According to MACE-MPA-0 (machine-learned potential), Mg2Cd6S3Se5 in Cm has a mean atomic volume of 28 Å³ per atom.

According to SevenNet-l3i5 (machine-learned potential), MgCdInGa3O8 in R3m has a mean atomic volume of 12 Å³ per atom.

According to MACE-MPA-0 (machine-learned potential), ZrNiSi2 in Pmn21 (+0.8% biaxial strain in the (001) plane) has a mean atomic volume of 14 Å³ per atom.

According to PET-OMAD-S (machine-learned potential), ordered Hg0.5Zn0.5Se in P3m1 (+1% biaxial strain in the (0001) plane) has a mean atomic volume of 26 Å³ per atom.

At the r²SCAN level, niobium nitride (NbN) in Fm-3m shows a mean atomic volume of 11 Å³ per atom. When NbN (Fm-3m) is measured, the volume is 10.52 Å³/atom (diffraction).

At the rigid-ion Morse (force field) level, SrAl2TiO6 in R32 shows a mean atomic volume of 11 Å³ per atom.

According to PET-OMAD-S+D3(BJ) (machine-learned potential), HfPtSe4 in P2/m has a mean atomic volume of 21 Å³ per atom.

According to GGA-PBEsol, VNbO4 in P-4m2 has a mean atomic volume of 10 Å³ per atom.

At the PET-MAD-S 1.6 (machine-learned potential) level, B1 sodium fluoride shows a mean atomic volume of 12 Å³ per atom. Experiment gives it a volume of 12.44 Å³/atom (303 K, diffraction).

At the MACE-MPA-0 (machine-learned potential) level, cobalt monosilicide (CoSi) in F-43m shows a mean atomic volume of 17 Å³ per atom.

At the GGA-PBE level, silicon carbide (SiC) in P3m1 (at 4.5 GPa) shows a mean atomic volume of 10 Å³ per atom. In experiments on SiC (24-layer polytype, R3m) at ambient pressure, the volume is 10.37 Å³/atom (diffraction).

According to GGA-PBE, PdAuSn8 in C222 has a mean atomic volume of 26 Å³ per atom.

According to GGA-PBEsol, Hg4P in R-3m has a mean atomic volume of 22 Å³ per atom.

According to GGA-PBE, Sr2ZrTiO6 in P4/mmm has a mean atomic volume of 13 Å³ per atom.

At the GGA-PBE level, alpha-quartz silica shows a mean atomic volume of 13 Å³ per atom. When it is measured, the volume is 12.54 Å³/atom (diffraction).

According to EAM (force field), PtNi3 in Cmmm has a mean atomic volume of 11 Å³ per atom.

At the AM05 level, In3SbAs2 in P3m1 shows a mean atomic volume of 31 Å³ per atom.

According to AM05, PbRuP2 in R3m (at 4 GPa) has a mean atomic volume of 21 Å³ per atom.

According to DFT-LDA, TiGaO3 in R3c has a mean atomic volume of 10 Å³ per atom.

According to PET-OMAD-S (machine-learned potential), CuCoTiO4 in Imma has a mean atomic volume of 10 Å³ per atom.

According to GGA-PBE, Sc2GaAl3N6 in C2/m (C2/m order with 57% unlike pairs) has a mean atomic volume of 10 Å³ per atom.

At the GGA-PBE level, MgCd2GeO4 in Amm2 shows a mean atomic volume of 14 Å³ per atom.

At the PBE+D3(BJ) level, Hf3Se5Te in P3m1 shows a mean atomic volume of 25 Å³ per atom.

At the DFT-LDA level, ordered K0.5Na0.5Cl in P-3m1 (-0.75% biaxial strain in the (0001) plane) shows a mean atomic volume of 24 Å³ per atom.